MACE-MPA-0 (machine-learned potential) predicts that a neutral Sn-on-Hf antisite defect (Sn_Hf) in orthorhombic hafnium tin oxide (HfSnO₄) [Cmmm, no. 65] (24-atom cell, from the pure elements) has a formation energy of 5.70 eV.

PBEsol predicts that the (001) surface plane of monoclinic aluminum tantalum oxide (AlTaO₄) [P2/c, no. 13] (7.3 Å film) has an ionization energy of 6.68 eV.

PBE gives V substituting for Ti in cubic SrTiO3 [Pm-3m] (1 in 8) a lattice constant a of 3.932 Å, a mean distance from the doped site to its 6 nearest neighbours of 1.932 Å and a change in volume per atom of -0.685 %.

r2SCAN gives the (110) surface of CoNiSi2 [Pmm2] (8.6 Å film) a density of states within about 0.2 eV of the Fermi level of 0.465 states/eV per atom, a spin polarisation near the Fermi level of -23.12 % and a largest spin moment on one atom of 0.615 μB.

PBEsol gives Ga on the Si site (Ga_Si) (6-fold site) in rhombohedral Ge₂SiN₄ [R3m, no. 160] (1 in 4) (remark: doubtful: the moment doesn't fit the electron count, so bands are partly filled on this k-mesh) a net spin moment of the cell of 0.602 μB and a largest spin moment on one atom of 0.049 μB.

PBEsol predicts that a neutral Hg interstitial (Hgᵢ) in monoclinic cadmium mercury sulfide (CdHgS₂) [Cm, no. 8] (under -2.4% of biaxial strain in the (10-10) plane, 32-atom cell, from the pure elements) has a formation energy of 1.76 eV.

PBE predicts that the (010) surface of TiNbAl6 [C2/m] (9.6 Å film) has a density of states within about 0.2 eV of the Fermi level of 0.616 states/eV per atom.

r2SCAN predicts that rhombohedral In₂PSb [R3m, no. 160] has a density of states within about 0.2 eV of the Fermi level of 0.022 states/eV per atom.

HSEsol predicts that a neutral Al-on-Ga antisite defect (Al_Ga) in a sheet of indium gallium aluminum telluride (InGa₂Al₃Te₆) (36-atom cell) has a calculated widest gap near the Fermi level of 2.365 eV and a calculated gap between filled and empty levels of 2.365 eV.

optB88-vdW predicts that zinc-blende SiGe [F-43m] has a highest zone-centre vibration of the computed cell of 395.4 cm⁻¹ and an energy of mixing from Ge and Si in the Fd-3m structure of 48.16 meV/atom.

vdW-DF2 predicts that triclinic Hf₃Zr₃C₂N₂ [P1, no. 1] has a density of states within about 0.4 eV of the Fermi level of 0.499 states/eV per atom.

PBE predicts that cubic V(110) [Im-3m, no. 229] (12.6 Å film) has a work function of 4.76 eV. Experiment gives V (Im-3m) a work function of 4.41 eV (contact potential).

LDA predicts that orthorhombic TiAsTe [Immm, no. 71] (remark: doubtful) has a density of states within about 0.2 eV of the Fermi level of 0.147 states/eV per atom.

PBE+D3(BJ) gives trigonal Se [P3₂21, no. 154] a lattice constant a of 4.066 Å and a lattice constant c of 5.131 Å. In experiments on Se (P3221), a = 4.3, c = 4.89 Å (diffraction).

PBE predicts that N on the O site (N_O) (6-fold site) in tetragonal strontium hafnium titanium oxide (Sr₂HfTiO₆) [I4/m, no. 87] (1 in 18) has a substitution energy of 5.37 eV.

PBE predicts that tetragonal hafnium zirconium nitride (HfZr₂N₃) [I4/mmm, no. 139] has a calculated band gap of 0.00 eV.

r2SCAN predicts that rhombohedral CaSiGe(11-20) [R3m, no. 160] (11.7 Å film) has a surface energy of 1.02 J/m2.

WC predicts that ZrCuSiAs [P4/nmm] has a density of states within about 0.2 eV of the Fermi level of 0.174 states/eV per atom.

PBEsol gives CdHgTe2 [Cm] a lattice constant a of 15.25 Å, a lattice constant b of 4.601 Å and a lattice constant c of 12.99 Å.

PBEsol gives the (110) surface of fcc Ca [Fm-3m] (17.4 Å film) a density of states within about 0.2 eV of the Fermi level of 1.347 states/eV per atom.

PBE gives trigonal titanium tin oxide (TiSn₃O₈) [P3m1, no. 156] (remark: doubtful: it includes the strain energy of another functional's geometry) a formation energy of -1.48 eV/atom.

PBEsol gives a neutral Pa-on-Ir antisite defect (Pa_Ir) (site 2 of 2) in tetragonal PaIr₃ intermetallic [P4/mmm, no. 123] (under +2.4% of biaxial strain in the (001) plane, 32-atom cell) a density of states within about 0.4 eV of the Fermi level of 0.640 states/eV per atom.

PBEsol predicts that a neutral missing Si atom (v_Si) in stishovite (SiO₂) [P4₂/mnm, no. 136] (24-atom cell, Si-rich) has a formation energy of 14.16 eV.

HSE06@PBE predicts that a freestanding sheet of rhombohedral Sb₂SeTe₂ [R3m, no. 160] (2 layers) has a calculated band gap of 0.61 eV. Measurements on bulk Sb2SeTe2 (alloy, R-3m) find a band gap of 0.42 eV (98 K, FTIR).

PET-OMat-S (machine-learned potential) predicts that the (001) surface plane of cubic copper selenide (CuSe₂) [Pa-3, no. 205] (12.0 Å film) has a surface energy of 0.14 J/m2.

PBE gives the (010) surface of CoAuSi2 [Pmc21] (18.1 Å film) a mean distance to the nearest neighbour of 2.332 Å, a distance between the film's outermost nuclei of 16.74 Å and a shortest distance between two atoms of 2.242 Å.

PBE predicts that the (110) surface of WAs2 [C2/m] (9.3 Å film) has a surface energy of 0.98 J/m2.

PBEsol predicts that monoclinic Na₃LiC₂O₆ [Cm, no. 8] (remark: doubtful: it includes the strain energy of another functional's geometry) has an energy of mixing from Na2CO3 and Li2CO3 in the C2/m structure of 24.97 meV/atom.

PBE predicts that the (010) surface plane of orthorhombic lutetium scandium nitride (LuSc₂N₃) [Immm, no. 71] (6.9 Å film) has a mean distance to the nearest neighbour of 2.244 Å, a distance between the film's outermost nuclei of 4.549 Å and a shortest distance between two atoms of 2.222 Å.

PBEsol predicts that trigonal In₃AsSb₂ [P3m1, no. 156] has a volume of 32.5 Å³/atom.

LDA predicts that B2 NiAl(110) (8.0 Å film) (remark: doubtful: the k-mesh, or the interpolation on it, may be too coarse) has a density of states within about 0.2 eV of the Fermi level of 0.509 states/eV per atom.

r²SCAN+rVV10 gives the (001) surface plane of tetragonal palladium selenide (Pd₄Se) [P-42₁c, no. 114] (8.5 Å film) a calculated band gap of 0.00 eV. When bulk Pd4Se (P-421c) is measured, the band gap is 0 eV (a metal, no gap).